Simulation summary

At the WC level, NbScO4 in Cmmm (uniaxial strain ∥ [100]: +0.8%) shows a calculated band gap of 2.11 eV. Measurements on unstrained NbScO4 (monoclinic wolframite-type, P2/c) find a band gap of 4.8 eV (powder, UV-vis diffuse reflectance).